Calculated properties

## Cr2Co2AlGa (Aem2, no. 39), superlattice with a 2 + 2 repeat
DFT (PBEsol) results
net moment: 0.03 μB per atom

## MgCdCo2Ni2In2 (P-4m2, no. 115), superlattice with a 1 + 1 repeat
HSE06 hybrid DFT results
net moment: 0.42 μB per atom

## BaSrCuO3 (Pmmm), 1 + 1 superlattice
r2SCAN+rVV10 results
remark: doubtful
net moment: 0.04 μB per atom

## KGdSe2 (R-3m, no. 166)
mBEEF results
net moment: 1.75 μB per atom

## Ir3PtCoNi (Pm, no. 6), superlattice with a 1 + 1 repeat
DFT (PBEsol) results
net moment: 0.48 μB per atom

## Heusler Co2MnGa (Fm-3m)
r2SCAN meta-GGA results
net moment: 1.08 μB per atom
measured: saturation moment per atom 1.018 μB (single crystal, 5 K, SQUID magnetometry)

## MgZrCo2Ni2 (P-4m2, no. 115), superlattice with a 2 + 2 repeat
r2SCAN meta-GGA results
net moment: 0.46 μB per atom

## PrSCl (P4/nmm)
r2SCAN meta-GGA results
net moment: 0.67 μB per atom

## CrRuFeGa (F-43m, no. 216)
r2SCAN+SOC results
net moment: 0.76 μB per atom

## FeCoPt6 (Fm-3m, no. 225), superlattice with a 1 + 1 repeat
LDA (VWN) results
net moment: 0.83 μB per atom

## Ce2Se2BrCl (P-4m2), 1 + 1 superlattice
DFT (PBEsol) results
net moment: 0.32 μB per atom

## MnFeCo6Ga4 (Cmmm), 1 + 1 superlattice
DFT-LDA results
net moment: 0.78 μB per atom